Simulation summary

* tetragonal Au1 Pd3 Zn4 (P4/mmm, #123): PBEsol volume per atom 14.1 A^3/atom
* tetragonal Ge1 Mg4 Mn4 Si3 (I4mm, #107), ε_[110] = +0.5%, uniaxial: HSE06 (remark: not the ground state; doubtful) E_strained − E_unstrained 0.140 meV atom⁻¹, uniaxial stress σ (positive in tension) 0.488 GPa
* monoclinic yttrium borate (P2_1/m, #11): BLYP calculated direct gap E_g,dir 4.874 eV
* orthorhombic Al1 In1 P1 Sb1 (Pmc2_1, #26): HSE06 calculated bandgap 1.07 eV
* triclinic Au1 La3 S6 (P-1, #2): PBEsol volume per atom 24.8 A^3/atom
* orthorhombic Ga2 In1 N3 (Imm2, #44), at 5 GPa: PBEsol cell length a 3.246 Å, b-axis lattice constant 9.791 Å, lattice parameter c 4.626 Å, density 6.692 g/cm^3, mean distance to the closest neighbouring atom 1.959 Å, d_min(N–first shell) 1.925 Å
* tetragonal Al1 Hf2 Ti1 (P4/mmm, #123): MACE-MPA-0 (machine-learned potential) volume per atom 19.2 A^3/atom
* orthorhombic Al1 In2 N6 Sc3 (Amm2, #38): PBEsol calculated bandgap 0.78 eV
* trigonal C2 K1 Pd1 Rb1 (P3m1, #156): PBEsol calculated direct gap E_g,dir 1.435 eV
* tetragonal Bi2 Br1 O4 Tm1 (P4/mmm, #123): PBEsol volume per atom 16.8 A^3/atom; vs measured: volume = 16.95 Å³/atom (diffraction)
* rhombohedral Hf1 Mg1 O6 Sc2 (R3, #146): SevenNet-0 (machine-learned potential) C44 73.51 GPa, VRH Poisson's ratio 0.300, polycrystalline longitudinal sound velocity 6.808 km/s, polycrystalline transverse sound velocity 3.635 km/s, Debye temperature Θ_D from the average sound velocity 530.7 K
* rhombohedral Sb1 Sc1 Sn1 Te4 (R3m, #160): optB88-vdW hole eff. mass (directional harmonic avg.) 0.315 m_0
* trigonal Ba1 Ir1 O6 Si1 (P312, #149): vdW-DF-C09 density of states N(E) averaged over approximately E_F ± 0.2 eV 0.663 states/eV per atom, spin polarisation in the vicinity of the Fermi level 28.47 %, maximum spin magnetic moment on a single atom 0.600 μB
* rhombohedral B2 Ge1 Mg1 O6 (R-3, #148): TASK calculated direct gap E_g,dir 6.515 eV
* orthorhombic Mo2 Si4 Ta1 Ti1 (Pmm2, #25): r2SCAN first-shell Si bond distance (max.) 3.115 Å
* tetragonal La4 Mg1 Zn1 (P4/mmm, #123): PET-MAD-S 1.6 (machine-learned potential) volume per atom 31.2 A^3/atom
* monoclinic Cd1 Hg1 S2 (C2, #5): optB88-vdW (remark: doubtful: it includes the strain energy of another functional's geometry) mixing energy relative to HgS and CdS in the P3221 structure 15.34 meV atom⁻¹
* cubic Rh2 Ti1 Zn1 (Fm-3m, #225): HSE06 (remark: doubtful: it includes the strain energy of another functional's geometry) formation energy per atom -1.01 eV per atom
* tetragonal Li2 Mg1 Sb2 Zn1 (P-4m2, #115): LDA (remark: doubtful) m_e* 0.16 m_0
* triclinic As1 Ga4 In2 N2 Sb3 (P1, #1): r2SCAN volume per atom 22.6 A^3/atom
* Ir4Ni (R-3m): PBEsol volume per atom 13.4 A^3/atom
* trigonal Al1 B2 N3 (P3m1, #156), (11-20) biaxial strain, ε = +2%: r2SCAN E_strained − E_unstrained 12.27 meV atom⁻¹, average in-plane stress (σ_xx + σ_yy)/2 (tensile > 0) 13.19 GPa
* MnNi3Ga2 (P-3m1), -1.5% biaxial strain in the (0001) plane: HSEsol density of states N(E) averaged over approximately E_F ± 0.2 eV 0.399 states/eV per atom, spin polarisation in the vicinity of the Fermi level -28.14 %, maximum spin magnetic moment on a single atom 4.096 μB, E_strained − E_unstrained 5.110 meV atom⁻¹, average in-plane stress (σ_xx + σ_yy)/2 (tensile > 0) -4.641 GPa
* monoclinic Br2 Cd1 I2 Pb1 (C2/m, #12), [010], [001] shear strain component = +2.25%: G0W0+BSE electron–hole binding energy of the lowest direct excitonic state 0.696 eV, RI at 589 nm (incl. excitons) 2.275